Calculated properties

rutile titanium dioxide (P42/mnm, No. 136) (biaxially strained by +1.5% in the (001) plane) was studied in Buckingham (force field), where its volume equals 10.3 Å³ per atom. As measured, unstrained TiO2 (P42/mnm) has a volume of 10.39 Å³/atom (300 K, diffraction).
Within PET-OMat-S (machine-learned potential), a nanosheet of BiSbSe2Te (in-plane strain: -2%, biaxial) is found to have a lowest optical phonon at the zone centre (negative if imaginary) of 43.10 cm⁻¹.
2H-silicon carbide (biaxially strained by +1.6% in the (10-10) plane, cell otherwise fixed) was studied in Tersoff (force field), where its energy relative to the unstrained cell equals 9.273 meV/atom and its mean in-plane stress, positive in tension equals 9.160 GPa.
Within SevenNet-l3i5 (machine-learned potential), Mn3Co2Ni (P4/mmm, No. 123) is found to have a shear modulus (Hill average) of 81.26 GPa, a Young's modulus (Hill average) of 181.5 GPa, an elastic constant C11 of 142.6 GPa, an elastic constant C12 of 50.31 GPa, an elastic constant C13 of 48.95 GPa and an elastic constant C33 of 129.2 GPa.
Within DFT (PBEsol), Pb2TiSnO6 (Pmm2, No. 25) (biaxially strained by +1% in the (100) plane) is found to have a calculated band gap of 2.06 eV.
PtNi3Ge2Si2 (Pm, No. 6) (external pressure of 3 GPa) was studied in DFT (PBE), where its volume equals 13.5 Å³ per atom.
FeCu (R-3m, No. 166) was studied in PET-OMat-S (machine-learned potential), where its shear modulus (Hill average) equals 42.07 GPa, its Young's modulus (Hill average) equals 113.2 GPa, its elastic constant C11 equals 185.5 GPa, its elastic constant C12 equals 116.7 GPa, its elastic constant C13 equals 56.03 GPa and its elastic constant C33 equals 274.8 GPa.
Within DFT (PBE), MgTl2C2 (P-3m1, No. 164) is found to have an energy of formation of 1.27 eV per atom.